| Crystal | Symmetry | System | Method | Result | experiment |
|---|---|---|---|---|---|
| LaY3As4 | Pm-3m | - | GGA-PBEsol | Hill shear modulus 50.37 GPa; E_VRH 124.5 GPa; highest Gamma-point phonon wavenumber of the calculated cell 203.4 cm^-1; YAs–LaAs mixing energy (Fm3̄m endmembers as reference) 33.79 meV atom⁻¹; Voigt-Reuss-Hill Poisson ratio ν_VRH 0.236; longitudinal acoustic velocity (polycrystalline average) 4.990 km/s | - |
| c-boron monophosphide | - | - | PET-OMAD-S (machine-learned potential) | Hill shear modulus 133.5 GPa; E_VRH 313.0 GPa; elastic tensor component C11 299.8 GPa; elastic tensor component C12 89.20 GPa; elastic tensor component C44 156.4 GPa; Voigt-Reuss-Hill Poisson ratio ν_VRH 0.173 | shear modulus 136 GPa, Young's modulus 324 GPa, C11 315 GPa (cubic, single crystal, 298 K), C12 100 GPa (zincblende, 298 K, Brillouin scattering), C44 160 GPa (zincblende, 298 K, Brillouin scattering), Poisson's ratio 0.15 (polycrystal, derived from nanoindentation modulus and X-ray bulk modulus) |
| Ta₂NbCN₂ | P6̄m2 | - | PET-MAD-S 1.6 (machine-learned potential) | Hill shear modulus 181.0 GPa; E_VRH 444.6 GPa; elastic tensor component C11 510.8 GPa; elastic tensor component C12 131.3 GPa; elastic tensor component C13 131.4 GPa; elastic tensor component C33 661.9 GPa | - |
| Na4ICl3 | Pm-3m | - | GGA-PBEsol | Hill shear modulus 12.43 GPa; E_VRH 31.39 GPa; highest Gamma-point phonon wavenumber of the calculated cell 231.6 cm^-1; NaCl–NaI mixing energy (Fm3̄m endmembers as reference) 54.31 meV atom⁻¹; Voigt-Reuss-Hill Poisson ratio ν_VRH 0.262; longitudinal acoustic velocity (polycrystalline average) 3.804 km/s | - |
| bismuth oxysulphide | P3̄m1 | - | PET-OMAD-S (machine-learned potential) | Hill shear modulus 40.90 GPa; E_VRH 108.3 GPa; elastic tensor component C11 145.5 GPa; elastic tensor component C12 80.38 GPa; elastic tensor component C13 79.45 GPa; elastic tensor component C33 150.3 GPa | - |
| K₃AgBr₄ | Pm3̄m | - | GGA-PBEsol | Hill shear modulus 9.05 GPa; E_VRH 23.68 GPa; highest Gamma-point phonon wavenumber of the calculated cell 158.8 cm^-1; Voigt-Reuss-Hill Poisson ratio ν_VRH 0.309; longitudinal acoustic velocity (polycrystalline average) 3.010 km/s; polycrystalline transverse sound velocity 1.584 km/s | - |
| ZrPtGe | F4̄3m | -1% biaxial strain in the (111) plane | GGA-PBEsol | Hill shear modulus 66.32 GPa; E_VRH 175.9 GPa; strain-induced change in total energy 3.787 meV atom⁻¹; avg. in-plane stress (+ = tension) -2.920 GPa; Voigt-Reuss-Hill Poisson ratio ν_VRH 0.326 | - |
| CaGaGeH | P3m1 | - | GGA-PBEsol | Hill shear modulus 43.18 GPa; E_VRH 103.2 GPa; elastic tensor component C11 151.2 GPa; elastic tensor component C12 41.92 GPa; elastic tensor component C13 22.57 GPa | - |
| RbKF2 | P4/mmm | - | PET-OMAD-S (machine-learned potential) | Hill shear modulus 15.91 GPa; E_VRH 40.33 GPa; highest Gamma-point phonon wavenumber of the calculated cell 205.2 cm^-1; KF–RbF mixing energy (Fm3̄m endmembers as reference) 12.63 meV atom⁻¹; Voigt-Reuss-Hill Poisson ratio ν_VRH 0.267; longitudinal acoustic velocity (polycrystalline average) 3.907 km/s | - |
| Cu₂InGaO₄ | R3̄m | - | PET-OMat-S+D3(BJ) (machine-learned potential) | Hill shear modulus 37.08 GPa; E_VRH 102.0 GPa; elastic tensor component C11 177.8 GPa; elastic tensor component C12 82.13 GPa; elastic tensor component C13 102.7 GPa; elastic tensor component C33 384.2 GPa | - |
| B1 caesium fluoride | - | - | GGA-PBEsol | Hill shear modulus 10.64 GPa; E_VRH 28.06 GPa; elastic tensor component C11 48.73 GPa; elastic tensor component C12 14.27 GPa; elastic tensor component C44 7.62 GPa | shear modulus 9.61 GPa (NaCl structure, polycrystal, 298 K, Voigt-Reuss-Hill average of single-crystal constants, from single-crystal elastic constants), Young's modulus 25.41 GPa (NaCl structure, polycrystal, 298 K, Voigt-Reuss-Hill average of single-crystal constants, from single-crystal elastic constants), C11 44.06 GPa (NaCl structure, single crystal, 298 K, adiabatic, ultrasonic), C12 13.8 GPa (NaCl structure), C44 7.03 GPa (NaCl structure, single crystal, 298 K, adiabatic, ultrasonic) |
| LaSc3P4 | Pm-3m | - | GGA-PBEsol | Hill shear modulus 55.82 GPa; E_VRH 138.6 GPa; highest Gamma-point phonon wavenumber of the calculated cell 360.8 cm^-1; LaP–ScP mixing energy (Fm3̄m endmembers as reference) 155.9 meV atom⁻¹; Voigt-Reuss-Hill Poisson ratio ν_VRH 0.241; longitudinal acoustic velocity (polycrystalline average) 6.375 km/s | - |
| AlB2-type tantalum diboride | - | - | PET-OMAD-S (machine-learned potential) | Hill shear modulus 182.0 GPa; E_VRH 445.3 GPa; elastic tensor component C11 521.4 GPa; elastic tensor component C12 123.1 GPa; elastic tensor component C13 190.2 GPa; elastic tensor component C33 373.2 GPa | shear modulus 228 GPa (powder), Young's modulus 551 GPa |
| W₂PdB₂ | Immm | - | PET-OMat-S (machine-learned potential) | Hill shear modulus 119.6 GPa; E_VRH 316.0 GPa; Voigt-Reuss-Hill Poisson ratio ν_VRH 0.321; longitudinal acoustic velocity (polycrystalline average) 5.629 km/s; polycrystalline transverse sound velocity 2.891 km/s; Debye temperature (elastic) 427.1 K | - |
| B₂AlP₂Sb | I4̄m2 | - | GGA-PBEsol | Hill shear modulus 76.44 GPa; E_VRH 186.3 GPa; elastic tensor component C11 217.7 GPa; elastic tensor component C12 33.88 GPa; elastic tensor component C13 69.90 GPa; elastic tensor component C33 213.6 GPa | - |
| Ca₃PCl₃ perovskite | - | - | LDA | Hill shear modulus 31.54 GPa; E_VRH 78.11 GPa; elastic tensor component C11 121.0 GPa; elastic tensor component C12 14.16 GPa; elastic tensor component C44 21.85 GPa | - |